Simulation summary

Q: What does r²SCAN+rVV10 give for Ga₂SnS₃ (gallium tin sulfide) (P3m1)?
A: The volume per atom is 24.1 Å^3/atom.

Q: What does r²SCAN give for ScTi₂B₂N₂ (P-6m2)?
A: The volume per atom is 9.6 Å^3/atom.

Task: estimate the r²SCAN+U result for MnFe₃(PO₄)₄ (Pc).
Answer: volume per atom 11.5 Å^3/atom

Task: estimate the r²SCAN0 result for K₂Hf₃O₆(O₂) (P2₁/m).
Answer: volume per atom 14.7 Å^3/atom

Q: What does r²SCAN give for Cs2CuVTe3S (P-1)?
A: The volume per atom is 36.8 Å^3/atom.

Task: estimate the r²SCAN result for the Ni-Pt-In compound NiPt₂In₆ (I4/mmm).
Answer: volume per atom 21.1 Å^3/atom

Q: What does r²SCAN+U+rVV10 give for V₂B₂N₂(BF₄)F₃ (P312)?
A: The volume per atom is 12.9 Å^3/atom.

Task: estimate the r²SCAN result for Cu₃GaTe₂I₂ (P-4m2).
Answer: volume per atom 27.4 Å^3/atom

Task: estimate the r²SCAN result for Ti₂NbAg₄Au₂In (P4/mmm).
Answer: volume per atom 17.7 Å^3/atom

Task: estimate the r²SCAN+rVV10 result for ReTeSe (F-43m).
Answer: volume per atom 22.4 Å^3/atom

Q: What does r²SCAN give for Li₂Cu₉NiGa₄S₁₆ (I-42m)?
A: The volume per atom is 18.2 Å^3/atom.

Task: estimate the HSEsol result for the Os-Ga-Al compound OsGaAl (Fdd2).
Answer: volume per atom 13.6 Å^3/atom

Q: What does r²SCAN+rVV10 give for BeSe (beryllium selenide) (P6₃mc)?
A: The volume per atom is 17.1 Å^3/atom.

Q: What does r²SCAN give for La₂Pd₂O₅ (lanthanum palladium oxide) (P4₂/m)?
A: The volume per atom is 14.1 Å^3/atom.
In the lab, La2Pd2O5 (P42/m) shows a volume of 14.05 Å³/atom (diffraction).

Task: estimate the HSE06+D3 result for AgAlGe₂P₄ (I-42m).
Answer: volume per atom 19.9 Å^3/atom

Task: estimate the r²SCAN result for SrCdO₂ (strontium cadmium oxide) (Pnma).
Answer: volume per atom 15.1 Å^3/atom